First-principles data

Calculations on the (10-10) Ti$_2$CN surface (space group R-3m, rhombohedral) (t$_{film}$ = 5.2 Å) with DFT-LDA yield an E$_{vac}$ − E$_F$ of 4.14 eV.

With DFT (PBE), we obtain for PbBaF$_6$ (space group R-3m, rhombohedral) (ε$_{biaxial}$ = +1.6%, strain plane (0001)) a computed max. energy gap near E$_F$ of 4.166 eV and a computed gap between the highest occupied and lowest unoccupied levels of 2.744 eV.

Calculations on substitutional N on the C site (N$_{C}$) (site 4 of 5) in SiC (space group P3m1, trigonal) (substituted fraction x = 1/20) with r2SCAN meta-GGA (remark: doubtful) yield a M$_{tot}$ per cell of 0.126 μB and a largest single-site spin moment (m$_{max}$) of 0.006 μB.

With DFT (PBEsol), we obtain for substitutional N on the O site (N$_{O}$) (site 2 of 8) in ordered Hf$_{0.25}$Ti$_{0.75}$O$_2$ (space group Cm, monoclinic) (12.5% N-doped) a computed max. energy gap near E$_F$ of 0.774 eV and a computed gap between the highest occupied and lowest unoccupied levels of 0.234 eV.

With DFT-LDA, we obtain for GeC$_2$O$_6$ (space group C222, orthorhombic) (remark: doubtful) an orientationally averaged effective hole mass (harmonic average) of 1.993 m_e.

Calculations on substitutional Ta on the W site (Ta$_{W}$) (site 2 of 3) in Al$_2$W$_3$TiC$_2$ (space group P3m1, trigonal) (substituted fraction x = 1/12) with DFT (PBE) (remark: doubtful: it includes the strain energy of another functional's geometry) yield an energy of substitution of -1.09 eV.

Calculations on the (001) orthorhombic BaCl$_2$ surface (space group Pnma, orthorhombic) (t$_{film}$ = 18.7 Å) with PBEsol+D3 yield an EA of 1.59 eV.

With DFT-LDA, we obtain for CoNi2B3 (space group C2/m) (remark: doubtful: it includes the strain energy of another functional's geometry) an enthalpy of formation of -0.33 eV per atom.

Calculations on Mo2Te3S (space group Cm) with HSE06@PBE yield a computed energy gap of 1.04 eV.

Calculations on the (010) surface of InSe (space group Pnnm) (16.6 Å film) with DFT (PBEsol) yield a surface energy per unit area of 0.58 J m⁻².

Calculations on the (10-10) In$_6$PSb$_5$ surface (space group P-3m1, trigonal) (t$_{film}$ = 7.3 Å) with DFT (PBEsol) yield an E$_{vac}$ − E$_F$ of 4.13 eV.

With DFT-LDA, we obtain for the (100) Pb$_4$AuRh surface (space group I422, tetragonal) (t$_{film}$ = 7.1 Å) a DOS within ~0.2 eV of E$_F$ of 0.522 states/eV per atom.

In experiments on InN (P63mc), the volume is 15.39 Å³/atom (diffraction). Calculations on wurtzite InN (space group P63mc) with PBE+D3(BJ) yield a V/N of 16.0 Å³ per atom.

Measurements on SnS (Pnma) find an electron affinity of 3.65 eV (single crystal, 300 K, XPS and IPES). Calculations on the (010) SnS surface (space group Pnma, orthorhombic) (t$_{film}$ = 6.0 Å) with PBE0@PBE yield an EA of 3.80 eV.

In the lab, CdS (P63mc) shows an electron affinity of 4.8 eV (single crystal, photoemission). Calculations on the (10-10) wurtzite CdS surface (space group P6$_3$mc, hexagonal) (t$_{film}$ = 7.3 Å) with HSE06@PBE yield an EA of 4.15 eV.

Calculations on an isolated sheet of ordered Nb$_{0.5}$Ta$_{0.5}$O$_2$ (space group Cm, monoclinic) (1-layer) with DFT-LDA yield a cleavage energy of 0.33 J m⁻².

Calculations on the (100) ordered In$_{0.4}$Al$_{0.6}$As surface (space group Imm2, orthorhombic) (t$_{film}$ = 6.2 Å) with DFT (PBEsol) yield an EA of 4.87 eV.

With DFT (PBEsol), we obtain for ScGa$_2$YN$_4$ (space group P-42m, tetragonal) an a-axis lattice constant of 4.778 Å, a lattice parameter c of 4.767 Å, a mass density of 5.024 g cm⁻³, a ⟨d$_{NN}$⟩ of 2.035 Å and a mean Y–neighbor distance (4 nearest neighbors) of 2.198 Å.

Calculations on an isolated sheet of BiSn$_2$Sb$_3$Te$_8$ (space group Cm, monoclinic) (1-layer) with rev-vdW-DF2 yield an enthalpy of formation of -0.15 eV per atom.

With DFT (PBEsol), we obtain for ZnCdMgS$_3$ (space group C222$_1$, orthorhombic) an enthalpy of formation of -0.94 eV per atom.

With DFT (PBE), we obtain for ordered Zn$_{0.4}$Cd$_{0.6}$S$_{0.6}$Se$_{0.4}$ (space group Cm, monoclinic) an orientationally averaged effective hole mass (harmonic average) of 0.267 m_e and a mixing energy relative to Cd$_5$S$_3$Se$_2$ and Zn$_5$S$_3$Se$_2$ in the Cm structure of 9.762 meV atom⁻¹.

Calculations on ordered Hf$_{0.75}$Zr$_{0.25}$N (space group Pm-3m, cubic) with PET-OMAD-S (machine-learned potential) yield a Voigt–Reuss–Hill shear modulus of 154.4 GPa, a VRH-averaged elastic modulus E of 387.4 GPa, a maximum phonon frequency at Γ (simulation cell) of 531.9 1/cm, a mixing energy relative to HfN and ZrN in the Fm-3m structure of -0.517 meV atom⁻¹, a Poisson's ratio (Hill) of 0.255 and a v$_L$ (polycrystal) of 6.160 km s⁻¹.

With DFT (PBEsol), we obtain for ordered Cd$_{0.75}$Hg$_{0.25}$Te (space group Cm, monoclinic) a V/N of 34.5 Å³ per atom.

Calculations on neutral interstitial Co (Co$_{i}$) in double perovskite WCoBa$_2$O$_6$ (30 atoms/cell) with DFT-LDA yield a M$_{tot}$ per cell of 8.01 μB and a largest single-site spin moment (m$_{max}$) of 2.410 μB.

With PBE+D3(BJ), we obtain for Pb substituting for In (next to 4 Sb) in In3PSb2 (space group P3m1) (1 in 12) a DOS within ~0.4 eV of E$_F$ of 0.136 states/eV per atom.

With DFT (PBE), we obtain for the (001) surface of MnFe2CoNi2 (space group P2/m) (6.1 Å film) (remark: doubtful) a spin polarization around the Fermi energy of -28.13 %.

Calculations on ordered HgS$_{0.5}$Te$_{0.5}$ (space group R3m, rhombohedral) with DFT-LDA yield an enthalpy of formation of -0.18 eV per atom.

With DFT (PBEsol), we obtain for the (11-20) VGaGe$_2$ surface (space group P3m1, trigonal) (t$_{film}$ = 8.2 Å) a surface energy per unit area of 0.45 J m⁻².

In the lab, GaP (F-43m) shows an ionisation energy of 6.01 eV. Calculations on the (10-10) wurtzite GaP surface (space group P6$_3$mc, hexagonal) (t$_{film}$ = 13.3 Å) with DFT (PBE) yield an ionisation energy of 5.22 eV.

Calculations on HfSn$_2$Ge$_3$Si$_2$O$_{16}$ (space group Pmm2, orthorhombic) with DFT (PBEsol) yield an effective mass of electrons of 0.28 m_e.

With DFT (PBEsol), we obtain for substitutional N on the O site (N$_{O}$) (site 3 of 3) in SiO$_2$ (space group Ima2, orthorhombic) (4.17% N-doped) a M$_{tot}$ per cell of 1 μB and a largest single-site spin moment (m$_{max}$) of 0.527 μB.

Calculations on the (11-20) ordered Cd$_{0.4}$Zn$_{0.6}$S surface (space group R3m, rhombohedral) (t$_{film}$ = 5.9 Å) with DFT (PBEsol) yield an EA of 3.83 eV.